Within PBE, α-Si3Ta5 is found to have an atomic volume of 16 Å³/atom. Experiment gives it a volume of 15.44 Å³/atom (diffraction).
Within LDA, AsI3 (No. 148) (remark: it relaxed far from the starting structure) is found to have an atomic volume of 34 Å³/atom. When it is measured, the volume is 40.19 Å³/atom (diffraction).
klockmannite CuSe (No. 194) was studied in r2SCANh, where its atomic volume equals 20 Å³/atom. Experimentally, it has a volume of 19.31 Å³/atom (diffraction).
Within r2SCAN0, ZrPt (Cmcm) is found to have an atomic volume of 19 Å³/atom. In experiments on ZrPt (Pm-3m), the volume is 18.13 Å³/atom (diffraction).
Within LAK, Nd3Ga3Ge2O10S3 (P-62c) is found to have an atomic volume of 16 Å³/atom.
rock-salt LaSe was studied in PBE, where its atomic volume equals 28 Å³/atom. Experimentally, it has a volume of 27.82 Å³/atom (diffraction).
FeLa4Sb2Se10 (No. 57) was studied in RPBE, where its atomic volume equals 27 Å³/atom. Experiment gives FeLa4Sb2Se10 (Pbcm) a volume of 25.19 Å³/atom (293 K, diffraction).
Within r2SCANh, AlB2-type B2Cr (No. 191) is found to have an atomic volume of 8 Å³/atom. As measured, it has a volume of 7.82 Å³/atom (diffraction).
BrCdHgS (No. 65) was studied in r2SCAN, where its atomic volume equals 28 Å³/atom.
jacobsite (Fe2MnO4) was studied in BLYP, where its atomic volume equals 11 Å³/atom. In the lab, Fe2MnO4 (Fd-3m) shows a volume of 10.96 Å³/atom (diffraction).
Within vdW-DF-cx, Fe2TiO4 (Imma) is found to have an atomic volume of 10 Å³/atom. In the lab, Fe2TiO4 (Fd-3m) shows a volume of 11.14 Å³/atom (diffraction).
tetragonal C2Gd was studied in revPBE+D3, where its atomic volume equals 14 Å³/atom.
α-C2La was studied in LDA, where its atomic volume equals 16 Å³/atom. As measured, C2La (I4/mmm) has a volume of 16.95 Å³/atom (diffraction).
Within r2SCAN, bismutocolumbite (BiNbO4) is found to have an atomic volume of 14 Å³/atom. When it is measured, the volume is 13.83 Å³/atom (diffraction).
Within BLYP, NASICON-type O12P3RbTi2 is found to have an atomic volume of 14 Å³/atom. Measurements on O12P3RbTi2 (R-3c) find a volume of 12.97 Å³/atom (295 K, diffraction).
Within r2SCAN+D3, CdI2-type CoI2 (remark: D3 may have made this false) is found to have an atomic volume of 31 Å³/atom.
NaCl-type CaTe was studied in PBE, where its atomic volume equals 33 Å³/atom. In the lab, it shows a volume of 31.93 Å³/atom (diffraction).
Within SCAN, tetragonal Na3PS4 (P-421c) is found to have an atomic volume of 21 Å³/atom. Measurements on it find a volume of 21.44 Å³/atom (300 K, diffraction).
FeGe3K2Se8 (No. 4) was studied in r2SCAN+D4, where its atomic volume equals 29 Å³/atom. Experiment gives FeGe3K2Se8 (P21) a volume of 28.22 Å³/atom (153 K, diffraction).
Within r2SCAN, marcasite CrSb2 is found to have an atomic volume of 23 Å³/atom. In the lab, it shows a volume of 22.59 Å³/atom (diffraction).
Within BEEF-vdW, wurtzite CdS (No. 186) is found to have an atomic volume of 27 Å³/atom. Experiment gives CdS (P63mc) a volume of 25.12 Å³/atom (diffraction).
D022 Ni3V was studied in MS2, where its atomic volume equals 11 Å³/atom. In the lab, Ni3V (I4/mmm) shows a volume of 11.14 Å³/atom (diffraction).
α-InCl (P213) was studied in PET-MAD (a learned potential that was trained on r2SCAN), at its own relaxed structure and not DFT's, where its atomic volume equals 29 Å³/atom. When it is measured, the volume is 29.56 Å³/atom (diffraction).
Within HSE06, SnGeS3 (P21/c) is found to have an atomic volume of 28 Å³/atom. Experiment gives it a volume of 24.47 Å³/atom (diffraction).
Within r2SCAN+rVV10, UB4 (P4/mbm) is found to have an atomic volume of 10 Å³/atom. In the lab, it shows a volume of 9.96 Å³/atom (diffraction).
Within AM05, ZnSO4·7H2O (No. 19) is found to have an atomic volume of 9 Å³/atom.
Within HSE06, corundum-type O3Ti2 is found to have an atomic volume of 11 Å³/atom. Experiment gives O3Ti2 (R-3c) a volume of 10.53 Å³/atom (diffraction).
Within PBE0, O4PTb (No. 141) is found to have an atomic volume of 12 Å³/atom. Measurements on O4PTb (I41/amd) find a volume of 12.13 Å³/atom (diffraction).
Rh2Si (No. 62) was studied in vdW-DF2, where its atomic volume equals 15 Å³/atom.
rhombohedral AgO3Ta (No. 161) was studied in r2SCANh, where its atomic volume equals 12 Å³/atom. Experimentally, AgO3Ta (R3c) has a volume of 12.10 Å³/atom (diffraction).
Within r2SCANh, Na6OS8Si3 (No. 14) is found to have an atomic volume of 22 Å³/atom.
Within AM05, B33 HfPt is found to have an atomic volume of 18 Å³/atom. Experimentally, HfPt (Pm-3m) has a volume of 16.85 Å³/atom (diffraction).